tetragonal Cd$_2$Co$_3$O$_5$ (No. 119) was studied in DFT (r2SCAN), where its total magnetic moment per atom equals 0.9 Bohr magnetons per atom.
hexagonal CoSb (No. 194) (with the lattice vectors of CoAs) was studied in DFT (r2SCAN), where its total magnetic moment per atom equals 0.0 Bohr magnetons per atom.
monoclinic Ag$_6$MnFe$_2$O$_6$ (No. 15) was studied in DFT (r2SCAN), where its total magnetic moment per atom equals 0.0 Bohr magnetons per atom.
Within DFT-PBEsol, MnFe (Pm-3m) (-1.5% uniaxial strain along [111]) is found to have a total magnetic moment per atom of 1.5 Bohr magnetons per atom.
Within DFT (LDA), trigonal Ge$_2$VSbTe$_5$ (No. 156) ((0001)-plane biaxial strain: -0.8%) is found to have a total magnetic moment per atom of 0.2 Bohr magnetons per atom.
monoclinic Mn$_4$GaAlB$_4$ (No. 12) was studied in DFT-PBE, where its total magnetic moment per atom equals 0.2 Bohr magnetons per atom.
Within DFT (r2SCAN), tetragonal K$_2$IrMoO$_6$ (No. 123) is found to have a total magnetic moment per atom of 0.1 Bohr magnetons per atom.
Within DFT-PBEsol, rhombohedral CoPd (No. 166) (pressurized to 1.5 GPa) is found to have a total magnetic moment per atom of 1.1 Bohr magnetons per atom. Experiment gives CoPd (alloy, Fm-3m) at ambient pressure a saturation moment per atom of 1.165 μB (magnetic induction).
rhombohedral CoAg$_2$Al$_2$ (No. 166) (antiferromagnetic order between adjacent (0001) planes) was studied in WC, where its total magnetic moment per atom equals 0.0 Bohr magnetons per atom.
cubic Pb$_2$FeNbO$_6$ (No. 225) (spin-polarized, FM) was studied in PBEsol+U, where its total magnetic moment per atom equals 0.5 Bohr magnetons per atom.
orthorhombic VSnS$_4$ (No. 65) (pressurized to 3 GPa) was studied in DFT (r2SCAN), where its total magnetic moment per atom equals 0.2 Bohr magnetons per atom.
PtCo3GeS2 (R-3m) was studied in RPBE, where its total magnetic moment per atom equals 0.4 Bohr magnetons per atom.
Within PW91, L21 Co$_2$MnGa (+1.5% [110] uniaxial strain) is found to have a total magnetic moment per atom of 1.0 Bohr magnetons per atom. When unstrained Co2MnGa (L21 full Heusler, Fm-3m) is measured, the saturation moment per atom is 1 μB (single crystal, SQUID magnetometry).
Within RPBE, BaMnSb2 (I4/mmm) (remark: not the ground state) is found to have a total magnetic moment per atom of 0.9 Bohr magnetons per atom.
V8Cr2O15F5 (Amm2) was studied in DFT (r2SCAN), where its total magnetic moment per atom equals 0.6 Bohr magnetons per atom.
Within DFT-PBE, tetragonal Y$_2$VCrO$_6$ (No. 123) is found to have a total magnetic moment per atom of 0.4 Bohr magnetons per atom.